When In2O3 (R-3c) is measured, the volume is 12.61 Å³/atom (diffraction). With vdW-DF-C09, we obtain for In2O3 (space group #164) a cell volume per atom of 12.5 Å3/atom.
Calculations on ordered Hf0.5Ti0.5VO4 (space group #44) ((001) in-plane biaxial strain of +0.8%) with PET-OMat-S (machine-learned potential) yield a ΔE vs. the undeformed cell of 1.568 meV/atom and a mean in-plane normal stress in the tension-positive convention of 2.720 GPa.
Calculations on Mg2CaAs2 (space group #164) with DFT (r2SCAN) yield a Hill-averaged shear modulus GH of 40.90 GPa, a polycrystalline Young's modulus (Hill) of 98.47 GPa, an elastic constant C11 of 114.0 GPa, an elastic constant C12 of 35.80 GPa and an elastic constant C13 of 26.37 GPa.
Calculations on SnZrSr2O6 (space group #12) ((001) in-plane biaxial strain of +1.5%) with DFT (PBE) yield a lattice parameter along the a axis of 10.22 Å, a cell parameter along the b axis of 5.919 Å, a unit cell dimension c of 5.834 Å, a D_calc of 5.606 g/cm³, a mean nearest-neighbor separation of 2.190 Å and a distance from tin to the closest atom in its first coordination shell of 2.101 Å.
With DFT (PBE), we obtain for tetragonal TiBaO3 an energy difference ΔE with respect to the Pm-3m phase of -11.77 meV/atom.
With DFT (PBEsol), we obtain for an isolated sheet of GaTlSSe (remark: doubtful) an ionization potential of 6.69 eV.
Calculations on RhMnGe (space group #189) (-1% uniaxial deformation along [1-100]) with DFT (PBEsol) yield a DOS near EF (about ±0.2 eV) of 0.527 states/eV per atom, a spin polarisation near the Fermi level of -39.54 %, a maximum local spin moment of 3.470 μ_B, a ΔE vs. the undeformed cell of 0.667 meV/atom and a uniaxial stress σ (positive in tension) of -1.379 GPa.
Calculations on Mg6SiSnGe (space group #44) ((010) in-plane biaxial strain of +0.8%) with PET-OMat-S (machine-learned potential) yield a cell volume per atom of 23.5 Å3/atom.
Calculations on Mo2W (space group #69) ((100) in-plane biaxial strain of +2%) with DFT (PBE) yield a longest Mo–neighbour distance in the first coordination sphere of 2.774 Å and an ε⊥ (normal to the (100) plane) of -1.339 %.
Calculations on PtW2Se2Te4 (space group #156) with HSEsol yield a calculated energy band gap of 0.00 eV.
Calculations on LuNi5 (space group P6/mmm) (-1% uniaxial strain along [1-100]) with DFT (PBE) yield a calculated energy band gap of 0.00 eV.
With MACE-MPA-0 (machine-learned potential), we obtain for Mo2HfN3 (space group #164) a cell volume per atom of 10.8 Å3/atom.
With DFT (PBE), we obtain for HfSc2PbO6 (space group #123) a cell volume per atom of 12.8 Å3/atom.
Calculations on ZnSnO2 (space group #99) (at 1.5 GPa) with PBE+D3+U (remark: doubtful) yield a direction-averaged hole mass mh (harmonic mean) of 0.816 mₑ.
With DFT (r2SCAN), we obtain for Au2CoSn (space group Fm-3m) a cell volume per atom of 17.6 Å3/atom.
As measured, SnSe (Fm-3m) has a volume of 27.27 Å³/atom (diffraction). With DFT (r2SCAN), we obtain for rock-salt SnSe (space group Fm-3m) a cell volume per atom of 27.3 Å3/atom.
With PBE+U, we obtain for V4BaRb2O12 (space group #123) a cell volume per atom of 20.3 Å3/atom.
With DFT (PBEsol), we obtain for Pb2GaTaN4 (space group P4mm) (at 6 GPa) a lattice parameter along the a axis of 3.847 Å, a unit cell dimension c of 7.582 Å, a D_calc of 10.67 g/cm³, a mean nearest-neighbor separation of 2.033 Å, a distance from lead to the closest atom in its first coordination shell of 2.219 Å and a longest Pb–neighbour distance in the first coordination sphere of 2.360 Å.
Calculations on GaPbGeH (space group #156) with DFT (PBEsol) yield a cell volume per atom of 18.3 Å3/atom.
Calculations on K2ClBr (space group P4/mmm) with B3LYP yield a calculated energy band gap of 6.12 eV.
Calculations on a sheet of PbSnCl4 with HSE06@PBE yield a calculated smallest direct gap of 3.807 eV.
With DFT (LDA), we obtain for Al2GaP3 (space group #156) a θD from elastic constants of 504.6 K.
Calculations on GeMg2Se3 (space group #164) with DFT (PBE) yield a ΔEf of -0.87 eV per atom.
Calculations on SiWO5 (space group #107) with PBE+D3(BJ)+SOC (remark: doubtful) yield a direction-averaged hole mass mh (harmonic mean) of 1.095 mₑ.